Calculated properties

When BiTaO4 (Pnna) is measured, the volume is 13.72 Å³/atom (diffraction).
Q: What does r²SCAN+rVV10 give for triclinic BiTaO$_4$?
A: The cell volume per atom is 13.4 Å³/atom.

Q: What does DFT (r2SCAN) give for Li$_5$ZnSi$_2$ (lithium zinc silicide) (I$\bar{4}$2d, tetragonal)?
A: The width of the transparency window above the lowest plasmon is 0.55 eV, the photon-energy span of the hyperbolic band is 0.00 eV, the chroma C* is 21, the CIE L* is 60, the CIE a* is -8 and the CIE b* is -19.